DFT results

When an iron-on-tungsten substitution (6-fold site) in NbWS3Te (Pmm2, No. 25) (doped with 25% iron) is calculated with r2SCAN+rVV10, the average DOS within approximately ±0.4 eV of the Fermi level is 0.350 states/eV per atom. When a boron-on-germanium substitution (next to 4 Sn) in Sn5Ge7 (P3, No. 143) (1 of 21 replaced) is calculated with hybrid DFT (HSE06), the average DOS within approximately ±0.4 eV of the Fermi level is 0.118 states/eV per atom. We ran r2SCAN+SOC on a neutral missing rhodium atom (site 2 of 3) in La2Rh4AgAs3 (P-4m2, No. 115) (periodic cell with 30 atoms) and found that its average DOS within approximately ±0.4 eV of the Fermi level is 0.537 states/eV per atom. We ran hybrid DFT (HSE06) on a neutral missing oxygen atom (site 2 of 4) in Ba4Nb3O10 (I4/mmm, No. 139) (periodic cell with 34 atoms) and found that its average DOS within approximately ±0.4 eV of the Fermi level is 0.277 states/eV per atom. We ran HSEsol on a neutral oxygen interstitial in Sr2Bi3 (Pnna, No. 52) (periodic cell with 40 atoms) and found that its average DOS within approximately ±0.4 eV of the Fermi level is 0.259 states/eV per atom. When neutral magnesium on the gallium site in MgAu8Ga2 (P-1, No. 2) (periodic cell with 33 atoms) is calculated with hybrid DFT (HSE06), the average DOS within approximately ±0.4 eV of the Fermi level is 0.205 states/eV per atom. We ran DFT (PBEsol) on a germanium-on-tin substitution (site 2 of 2) in SnSi3 (P3m1, No. 156) (1 of 8 replaced) and found that its average DOS within approximately ±0.4 eV of the Fermi level is 0.096 states/eV per atom. We ran hybrid DFT (HSE06) on a neutral P interstitial in La3PSe2 (C2/m) (36-atom cell) and found that its average DOS within approximately ±0.4 eV of the Fermi level is 0.347 states/eV per atom. When WInO4 (P21/c, No. 14) is calculated with DFT (PBEsol), the average DOS within approximately ±0.4 eV of the Fermi level is 0.398 states/eV per atom, the modulus of rigidity (Hill average) is 77.81 GPa, the Hill-averaged Young's modulus is 204.3 GPa, the VRH Poisson's ratio is 0.313, the polycrystalline longitudinal sound velocity is 5.868 km s⁻¹ and the transverse acoustic velocity vT in polycrystalline form is 3.061 km s⁻¹. When a chlorine-on-tellurium substitution (site 1 of 5) in Hf3ZrSe3Te5 (P3m1, No. 156) (1 of 20 replaced) is calculated with DFT (r2SCAN), the average DOS within approximately ±0.4 eV of the Fermi level is 0.242 states/eV per atom. When Mg4Pd2Ag3 (P-3m1, No. 164) is calculated with DFT (PBEsol), the average DOS within approximately ±0.4 eV of the Fermi level is 0.346 states/eV per atom. We ran DFT (PBEsol) on CuAgGe2P2S2 (Pm) and found that its average DOS within approximately ±0.4 eV of the Fermi level is 0.151 states/eV per atom and its energy of mixing ΔE_mix (reference states: CuGePS and AgGePS, both in space group R3m) is 14.14 meV atom⁻¹. When Sc3C2 (R-3c, No. 167) is calculated with DFT (PBEsol), the average DOS within approximately ±0.4 eV of the Fermi level is 0.661 states/eV per atom. We ran v2-sregTM on Sc4SeS2 (R-3m, No. 166) and found that its average DOS within approximately ±0.4 eV of the Fermi level is 0.630 states/eV per atom. We ran DFT (PBEsol) on a neutral missing antimony atom in Nb2CSb (R-3m, No. 166) (periodic cell with 28 atoms) and found that its average DOS within approximately ±0.4 eV of the Fermi level is 0.698 states/eV per atom. We ran SCAN+rVV10 on a carbon-on-nitrogen substitution in La6In2N (Fm-3m, No. 225) (1 of 4 replaced) and found that its average DOS within approximately ±0.4 eV of the Fermi level is 0.904 states/eV per atom. When an arsenic-on-nickel substitution in δ-Al3Ni2 (1 of 18 replaced) is calculated with DFT-LDA, the average DOS within approximately ±0.4 eV of the Fermi level is 0.249 states/eV per atom. We ran hybrid DFT (HSE06) on a neutral Si-on-Mg antisite in MgLaAgSi2 (I-4m2) (25-atom cell) and found that its average DOS within approximately ±0.4 eV of the Fermi level is 0.344 states/eV per atom. When a neutral missing germanium atom (site 2 of 4) in Sn7Ge4Si (P3m1, No. 156) (periodic cell with 36 atoms) is calculated with MGGAC, the average DOS within approximately ±0.4 eV of the Fermi level is 0.179 states/eV per atom. We ran DFT-LDA on a magnesium-on-molybdenum substitution in β-Mn-type Mo3Al2C (1 of 12 replaced) and found that its average DOS within approximately ±0.4 eV of the Fermi level is 0.558 states/eV per atom. When a neutral missing palladium atom in RhPd2Cu5 (I4/mmm, No. 139) (periodic cell with 32 atoms) is calculated with DFT (r2SCAN), the average DOS within approximately ±0.4 eV of the Fermi level is 0.863 states/eV per atom. We ran DFT (r2SCAN) on a neutral missing iron atom (next to 2 Fe, 6 Ni and 4 Pt) in Fe4Pt3Ni5 (Pm, No. 6) (periodic cell with 24 atoms) and found that its average DOS within approximately ±0.4 eV of the Fermi level is 0.746 states/eV per atom, its spin polarization P close to the Fermi level is -58.68 %, its net spin magnetization integrated over the cell is 31.7 Bohr magnetons and its largest atomic spin magnetic moment is 3.199 Bohr magnetons. We ran DFT (r2SCAN) on Mn5O8 (R-3m) and found that its average DOS within approximately ±0.4 eV of the Fermi level is 0.406 states/eV per atom, its spin polarization P close to the Fermi level is -20.31 % and its largest atomic spin magnetic moment is 4.262 Bohr magnetons. Experimentally, Mn5O8 (C2/m) has an ordered moment of 3.8 μB (for Mn, 9 K, neutron powder diffraction). We ran DFT-LDA on a neutral missing strontium atom (next to 3 Ba and 5 Sr) in Ba2Sr7 (P-3m1, No. 164) (periodic cell with 36 atoms) and found that its average DOS within approximately ±0.4 eV of the Fermi level is 1.139 states/eV per atom. When a cesium-on-barium substitution (site 1 of 2) in Ba3InSb2O9 (P-3m1, No. 164) (doped with 11.1% cesium) is calculated with AM05, the average DOS within approximately ±0.4 eV of the Fermi level is 0.043 states/eV per atom. We ran DFT (PBEsol) on Cd substituting for Ga in Sc3RuGa2Al3 (P31m) (1 in 6) and found that its average DOS within approximately ±0.4 eV of the Fermi level is 0.607 states/eV per atom. We ran DFT-LDA on WMoNbC3 (Pm, No. 6) and found that its average DOS within approximately ±0.4 eV of the Fermi level is 0.465 states/eV per atom. We ran hybrid DFT (HSE06) on TaNi3Al2 (P4/mmm, No. 123) and found that its average DOS within approximately ±0.4 eV of the Fermi level is 0.482 states/eV per atom. We ran r2SCAN+rVV10 on NbW2MoTe8 (P3m1, No. 156) and found that its average DOS within approximately ±0.4 eV of the Fermi level is 0.299 states/eV per atom. We ran hybrid DFT (HSE06) on La4YCu5 (P4/mmm, No. 123) and found that its average DOS within approximately ±0.4 eV of the Fermi level is 0.733 states/eV per atom. When a magnesium-on-silver substitution in Au6Ag2Zn3 (C2/m, No. 12) (1 of 6 replaced) is calculated with r2SCAN+SOC, the average DOS within approximately ±0.4 eV of the Fermi level is 0.256 states/eV per atom. We ran DFT (r2SCAN) on Mn2Ni2Co (Cm) and found that its average DOS within approximately ±0.4 eV of the Fermi level is 1.187 states/eV per atom, its spin polarization P close to the Fermi level is -32.52 % and its largest atomic spin magnetic moment is 1.994 Bohr magnetons.